LiZr3C2O2 [R-3m], wavelength: 633, thickness: 10
functional: r2SCAN
contrast of the reflectance between polarisations at 633 nm: 13 points

LiN [Pmmm]
functional: r2SCAN
energy of formation: -0.22 eV/atom

CsLi2TlI4 [P-4m2]
functional: r2SCAN
calculated band gap: 3.42 eV

Sr(HF2)F [P4/nmm]
functional: HSE06
calculated band gap: 9.32 eV

Nb3O7F [Cmm2]
functional: r2SCAN with independent particles and HSE06's gap, where absorption reaches 1 per μm
remark: by direct transitions alone, 1.04 eV above the indirect gap
photon energy at which absorption reaches 1 per μm: 4.48 eV

Hg5O2 [P-1]
functional: rev-vdW-DF2
energy of formation: -0.17 eV/atom

Hf2PbH2 [P-3m1]
functional: rev-vdW-DF2
density: 12.62 g/cm³
states at Fermi level: 0.388 per eV per atom

KNaSn [P63/mmc]
functional: PBEsol
density: 3.22 g/cm³
states at Fermi level: 0.60 per eV per atom

Cs2HgS2 [Pbam]
functional: DD-r2SCANH with spin-orbit coupling
calculated band gap: 4.33 eV

KAuS2 [P4/mbm]
functional: G0W0@r2SCAN
calculated excess of the least direct gap over the band gap by G0W0, before the exciton: 0.35 eV

Ti2CF2 MXene, wavelength: 633, thickness: 10
functional: PBEsol
least plasma energy over polarisations: 0.11 eV
reflectance at 633 nm: 43 %
plasmonic quality −ε1/ε2 at 633 nm: 0.00
lightness L*: 66
redness a*: 1
yellowness b*: 15

TiTaCAs [P-3m1]
functional: r2SCAN
net moment: 0.00 μB/atom

Bi2HgSe2Cl4 [Pnnm]
functional: PBEsol
electronic permittivity: 6.98
lowest optical vibration at Γ: 24 cm⁻¹
highest vibration at Γ, with the longitudinal shift: 247 cm⁻¹
mean frequency of the polar vibrations: 50 cm⁻¹

Sc2Tc3Al [P63/mmc]
functional: r2SCAN
energy of formation: -0.45 eV/atom

MnOsAs [P-62m]
functional: r2SCAN
spin polarisation of the current: -55 %
lowest plasma frequency of any direction: 2.30 eV
highest plasma frequency of any direction: 4.33 eV
resistivity times mean free path: 24.4 10⁻¹⁶ Ω m²
resistivity times mean free path, along the best axis: 14.0 10⁻¹⁶ Ω m²
resistivity times mean free path, along the worst axis: 38.9 10⁻¹⁶ Ω m²

Ra2SnO4 [I4/mmm]
functional: an optimally tuned hybrid (PBE-based)
tuned share of exact exchange at short range: 23.4 %
spread of the Wannier function that it's tuned on: 1.59 Å²

Li2CaTeI2 [R3m]
functional: HSE06
calculated band gap: 3.80 eV

NbSe2I2 [C2/m]
functional: r2SCAN+rVV10
volume: 39.5 Å³/atom

PtCuInSn [P3m1]
functional: PBEsol
volume: 19.2 Å³/atom

NaAgO [I4/mmm]
functional: r2SCAN
net moment: 0.00 μB/atom

anatase hafnium oxide, no spin
functional: r2SCAN
volume: 14.0 Å³/atom
experiment: HfO2 (P21/c): volume 11.53 Å³/atom (diffraction)

YSbSe [P4/nmm]
functional: r2SCAN
energy of formation: -1.53 eV/atom

Th2SnPo [Fd-3m]
functional: r2SCAN
energy of formation: -0.77 eV/atom

CdBrF [Pnma]
functional: r2SCAN+D3
density: 5.39 g/cm³

LiCaBi [Pnma]
functional: HSE06+D3
calculated band gap: 0.83 eV

ZrPdGa [P-62m]
functional: r2SCAN, for the best-conducting or the mean polarisation
energy of the lowest plasmon for the best-conducting or the mean polarisation: 14.96 eV

Sr2AlAsO6 [Fm-3m]
functional: a calculation of effective masses (r2SCAN on HSE06's structure, without spin-orbit coupling)
hole mass in the lightest direction: 1.71 mₑ
hole mass in the heaviest direction: 1.71 mₑ
holes' distance to the next band at their edge: 0.00 eV
electrons' least distance to the next band, among the states near their edge: 3.92 eV
holes' least distance to the next band, among the states near their edge: 0.00 eV

NaSrNiGa [Cmcm]
functional: r2SCAN
share of sunlight that a flat surface absorbs: 36 %
plasmonic quality −ε1/ε2 at 633 nm: 0.70
reflectance at 633 nm: 57 %
transmittance of daylight through a film 10 nm thick: 53 %
contrast of the reflectance between polarisations at 633 nm: 7 points
mean ε2 of the transitions between bands from 800 to 2500 nm: 23.8

CuMgGaTe3 [C2221]
functional: HSE06
calculated least direct gap: 1.67 eV
density: 5.05 g/cm³

AgCuZnO4 [Imma]
functional: r2SCAN
energy of formation: -0.64 eV/atom

TiMo2C2 [P-3m1]
functional: r2SCAN
volume: 11.4 Å³/atom

ZnBe3Se4 [P-43m]
functional: r2SCAN
remark: without LO-TO splitting
top optical phonon: 552 cm-1